Simulation summary

Within DFT-LDA, PbCd3Se2S2 (Cm, monoclinic) is found to have a calculated band gap of 1.47 eV.
Within HISS, BaTiO3 (P21/m) is found to have a calculated band gap of 6.01 eV. As measured, BaTiO3 (P4mm) has a band gap of 3.2 eV.
Within r2SCAN meta-GGA, TlSe-type InGaTe2(100) surface (8.3 Å film) is found to have a calculated band gap of 0.60 eV.
Ca3Ag2F8(100) surface (P2/m, monoclinic) (6.7 Å film) was studied in r2SCAN meta-GGA, where its calculated band gap equals 2.65 eV.
Within DFT (PBEsol), CrSbSe(001) surface (P2_13, cubic) (9.4 Å film) (remark: doubtful: the gap is so narrow that the bands may be crossed or inverted) is found to have a calculated band gap of 0.10 eV.
Within r2SCAN+D3(BJ), TiNbSi4 (C2/m) is found to have a calculated band gap of 0.00 eV.
Within HSEsol, B1 NdP is found to have a calculated band gap of 0.00 eV.
Within HSE06 hybrid DFT, Sc6As2S(010) surface (C2/m, monoclinic) (5.6 Å film) is found to have a calculated band gap of 0.00 eV.
Within HSE06 hybrid DFT, In3Al2P4As(010) surface (Imm2, orthorhombic) (8.1 Å film) is found to have a calculated band gap of 1.71 eV.
Co4NiAl3 (Cmmm) was studied in PBEsol+DMFT, where its calculated band gap equals 0.00 eV.
An atomically thin sheet of AgSeO3 (P-1, triclinic) (1 layer) was studied in HSE06+D3(BJ), where its calculated band gap equals 1.15 eV.
Ta3Nb4Co6 (R-3m) was studied in HSE06 hybrid DFT, where its calculated band gap equals 0.00 eV.
The (110) surface of RuOsTe4 (P2/m) (12.8 Å film) was studied in HISS+SOC, where its calculated band gap equals 1.40 eV.
Within HSE06 hybrid DFT, In4AlP3As2 (Imm2) is found to have a calculated band gap of 1.38 eV.
Hf5MnRh4 (P4/mmm, tetragonal) was studied in HSEsol, where its calculated band gap equals 0.00 eV.
Within HSE06 hybrid DFT, a thin film exposing the (0001) face of Sc3Zr (about 8 Å thick, with Lu for the outermost Sc) is found to have a calculated band gap of 0.00 eV.
Within HSE12, CaZnGe (P6_3/mmc, hexagonal) is found to have a calculated band gap of 0.00 eV.
Zr2TiC2(010) surface (C2/m, monoclinic) (4.7 Å film) was studied in PBEsol+DMFT, where its calculated band gap equals 0.00 eV.
The (101) surface of Fe4Rh5Cu (P4/mmm) (5.8 Å film) was studied in r2SCAN+rVV10, where its calculated band gap equals 0.00 eV.
Within HSE12, the (100) surface of InAl2Sb3 (C2) (13.3 Å film) is found to have a calculated band gap of 1.48 eV.
Within HISS, the (100) surface of Hf4RuRh3 (I4/mmm) (9.0 Å film) is found to have a calculated band gap of 0.00 eV.
Within HSE06 hybrid DFT, TaNb2Al (P4/mmm, tetragonal) is found to have a calculated band gap of 0.00 eV.
Within M05, Sc3AlAs4S16 (I-4, tetragonal) is found to have a calculated band gap of 3.27 eV.
RuNi8 (I4/mmm, tetragonal) was studied in LDA (VWN), where its calculated band gap equals 0.00 eV.
Co2CuAl3(110) surface (P4/mmm, tetragonal) (6.0 Å film) was studied in PBEsol+DMFT, where its calculated band gap equals 0.00 eV.
SrSbS2I (P2_1/m, monoclinic) was studied in HSE06 hybrid DFT, where its calculated band gap equals 2.44 eV.
The (010) surface of Ca4AuSnN2 (Amm2) (8.7 Å film) was studied in r2SCAN meta-GGA, where its calculated band gap equals 0.00 eV.
NbCuAl (I4mm, tetragonal) was studied in DFT (PBEsol), where its calculated band gap equals 0.00 eV.
RbSbTe2(11-20) surface (R3m, rhombohedral) (4.4 Å film) was studied in GW (G0W0 from PBEsol), where its calculated band gap equals 3.12 eV.
Within r2SCAN meta-GGA, TlSe-type InGaSe2(100) surface (I4/mcm, tetragonal) (4.1 Å film) is found to have a calculated band gap of 0.24 eV.
Within r2SCAN+D4, InGa3PAs3(11-20) surface (R3m, rhombohedral) (10.1 Å film) is found to have a calculated band gap of 1.10 eV.
SnPbSeTe (I-4m2, tetragonal) was studied in DFT (PBEsol), where its calculated band gap equals 0.00 eV.